First-principles data

crystal, symmetry, case, observed, theory, calculated band gap [eV]
VMo3Te2S6, Pm, -0.8% uniaxial strain along [100], -, rVV10, 0.0
Ca₂SbPO₆, Fm3̄m, at 4 GPa, -, PBEsol, 2.0
In3P2As, Cm, -, -, HSE06@PBE, 0.9
cubic BZO, Pm3̄m, -, "band gap = 4.8 eV (cubic perovskite, powder, UV-visible spectroscopy)", HSE06@PBE, 5.0